{"compound": "β-vanadium pentoxide", "measured": "highest zone-centre phonon 1017 cm⁻¹ (powder, Raman spectroscopy)", "method": "r2SCAN+D3(BJ)", "remark": "without LO-TO splitting", "highest-frequency Γ mode without LO–TO splitting [1/cm]": 1103}
{"compound": "SOI2", "space_group": "P2_1/m", "system": "on the lattice of SOBr2", "method": "rVV10", "remark": "without LO-TO splitting", "highest-frequency Γ mode without LO–TO splitting [1/cm]": 1097}
{"compound": "MgCdSSe", "space_group": "P3m1", "system": "at 2 GPa", "method": "DFT-PBEsol", "remark": "without LO-TO splitting", "highest-frequency Γ mode without LO–TO splitting [1/cm]": 336}
{"compound": "CsLuS2", "space_group": "P6_3/mmc", "method": "DFT-PBEsol", "remark": "without LO-TO splitting", "highest-frequency Γ mode without LO–TO splitting [1/cm]": 284}
{"compound": "BaAgBiS3", "space_group": "P2_1/m", "method": "DFT-PBEsol", "remark": "without LO-TO splitting", "highest-frequency Γ mode without LO–TO splitting [1/cm]": 260}
{"compound": "CdAlBiS", "space_group": "R3m", "method": "PET-OMAD-S (machine-learned potential)", "remark": "without LO-TO splitting", "highest-frequency Γ mode without LO–TO splitting [1/cm]": 396}
{"compound": "Pb2Be4S3Se3", "space_group": "P3m1", "method": "DFT-PBEsol", "remark": "without LO-TO splitting", "highest-frequency Γ mode without LO–TO splitting [1/cm]": 537}
{"compound": "epsilon-Ti2N", "space_group": "P42/mnm", "system": "-1% biaxial strain in the (110) plane", "method": "DFT-r2SCAN", "remark": "without LO-TO splitting", "highest-frequency Γ mode without LO–TO splitting [1/cm]": 666}
{"compound": "CdHgZn4S6", "space_group": "P3m1", "method": "DFT-PBEsol", "remark": "without LO-TO splitting", "highest-frequency Γ mode without LO–TO splitting [1/cm]": 335}
{"compound": "CsKOsO4", "space_group": "I-4", "system": "on the lattice of CsRbOsO4", "method": "DFT-HSE06", "remark": "without LO-TO splitting", "highest-frequency Γ mode without LO–TO splitting [1/cm]": 920}
{"compound": "LaInCu2O4", "space_group": "P-3m1", "method": "SevenNet-l3i5+D3(BJ) (machine-learned potential)", "remark": "without LO-TO splitting", "highest-frequency Γ mode without LO–TO splitting [1/cm]": 722}
{"compound": "GeS2 (germanium disulfide)", "space_group": "Fdd2", "system": "+0.8% uniaxial strain along [010]", "method": "DFT-PBEsol", "remark": "without LO-TO splitting", "highest-frequency Γ mode without LO–TO splitting [1/cm]": 428}
{"compound": "ordered CdSe0.6Te0.4", "space_group": "Imm2", "system": "-0.8% biaxial strain in the (010) plane", "method": "DFT-PBEsol", "remark": "without LO-TO splitting", "highest-frequency Γ mode without LO–TO splitting [1/cm]": 190}
{"compound": "CdHgBe2Te4", "space_group": "P3m1", "method": "DFT-HSE06", "remark": "without LO-TO splitting", "highest-frequency Γ mode without LO–TO splitting [1/cm]": 487}
{"compound": "CaIr2SiGe", "space_group": "I4mm", "system": "+1% biaxial strain in the (100) plane", "method": "DFT-PBEsol", "remark": "without LO-TO splitting", "highest-frequency Γ mode without LO–TO splitting [1/cm]": 401}
{"compound": "Pd4PtAg4", "space_group": "I4/mmm", "system": "-2% uniaxial strain along [001]", "method": "DFT-r2SCAN", "remark": "without LO-TO splitting", "highest-frequency Γ mode without LO–TO splitting [1/cm]": 176}